- MnPtTe₂ (P-3m1), +1.5% uniaxial strain along [11-20]: PBE net magnetic moment μ 0.00 μB/atom
- SrMn₂O₄ (C2/c), +1% uniaxial strain along [100]: PBE net magnetic moment μ 0.00 μB/atom
- CrFePtNi (Pmm2): PBEsol net magnetic moment μ 0.00 μB/atom
- spinel MnTi₂O₄: PBEsol net magnetic moment μ 0.53 μB/atom
- WMo₂VS₈ (P3m1), +1% uniaxial strain along [11-20]: PBE+D3(BJ) net magnetic moment μ 0.07 μB/atom
- iron digermanide (FeGe₂) (Fmmm), +1% biaxial strain in the (001) plane: PBEsol net magnetic moment μ 0.00 μB/atom
- YFe2 (P63/mmc): LAK net magnetic moment μ 1.14 μB/atom; vs lab value: YFe2 (Fd-3m): saturation moment per atom = 0.9333 μB
- Hf₂NbTiO₈ (P-42m), -1.6% uniaxial strain along [001]: PBE net magnetic moment μ 0.08 μB/atom
- Mo3ReS7Se (P3m1), -2% biaxial strain in the (0001) plane: PBE+D3(BJ) net magnetic moment μ 0.00 μB/atom
- CoCu₃Al₆ (P3m1): PBE net magnetic moment μ 0.00 μB/atom
- CoNi₂AgAl₄ (Pmmm): PBEsol net magnetic moment μ 0.06 μB/atom
- Co₂PF (R3m): rev-vdW-DF2 net magnetic moment μ 0.50 μB/atom
- Mn₃Fe₂Ni₅ (P4/mmm), +1.5% biaxial strain in the (001) plane: PBE net magnetic moment μ 1.99 μB/atom
- Ru₇Pt (Im-3m): PBE net magnetic moment μ 0.59 μB/atom
- L10 MnGa: LAK net magnetic moment μ 1.42 μB/atom
- Mn2FeGaO5 (P63/mmc): r2SCAN net magnetic moment μ 0.00 μB/atom
- BaFe₂OS₂ (Pmmn): LDA net magnetic moment μ 1.14 μB/atom
- Ni3Pt (R-3m), on the lattice of Ni3Fe: PBEsol net magnetic moment μ 0.50 μB/atom; vs lab value: unstrained Ni0.75Pt0.25 (alloy): saturation moment per atom = 0.44 μB
- ZrMoS₄ (P2/m): HSE06 net magnetic moment μ 0.28 μB/atom
- Co₂PdPtCu₄ (P4mm), at 15 GPa: PBE net magnetic moment μ 0.46 μB/atom
- Cu₂MnTlF₇ (C2/c): PBE+U net magnetic moment μ 0.00 μB/atom
- RbV₂O₅ (Pmmn): HSE03 (remark: doubtful: a reported test of magnetic order or of stability may not show what is said of it) net magnetic moment μ 0.12 μB/atom
- titanium tribromide (TiBr₃), isolated sheet, +0.75% uniaxial strain along a shortest lattice vector: PBE net magnetic moment μ 0.25 μB/atom
- C14 ScFe₂, -3% biaxial strain in the (10-10) plane: LDA net magnetic moment μ 0.83 μB/atom; vs lab value: unstrained ScFe2 (P63/mmc): net moment = 0.967 μB/atom (at 4.2 K, by magnetometry)
- CoCu₂ (I4/mmm), +3.6% shear strain between [001] and [100]: PBEsol net magnetic moment μ 0.52 μB/atom
- CaTlVO₄ (P2₁2₁2₁): PBE+U net magnetic moment μ 0.00 μB/atom
- ScMnGe₂O₇ (Cmme): PBE+U net magnetic moment μ 0.00 μB/atom
- WCo₂Al (Fm-3m), spins ferromagnetic: SCAN net magnetic moment μ 0.73 μB/atom
- molysite (ferric chloride) (R-3): HSEsol (remark: not the ground state) net magnetic moment μ 1.25 μB/atom
- Fe₃CoNi₂ (P4/mmm), +1% biaxial strain in the (001) plane: PBEsol net magnetic moment μ 1.80 μB/atom
- CoNi₂Cu (P4mm), -2% biaxial strain in the (001) plane: PBE net magnetic moment μ 0.65 μB/atom
- Gd₂SeP (R-3m), +1% biaxial strain in the (0001) plane: PBEsol net magnetic moment μ 0.00 μB/atom